Computed values

formula  system  theory  remark  top optical phonon [cm-1]  lab value
rutile TiO2  P = 4.5 GPa  PET-MAD-S 1.6 (machine-learned potential)  without LO-TO splitting  807  TiO2 (P42/mnm) at ambient pressure: highest zone-centre phonon 828 cm⁻¹ (300 K, polarised Raman)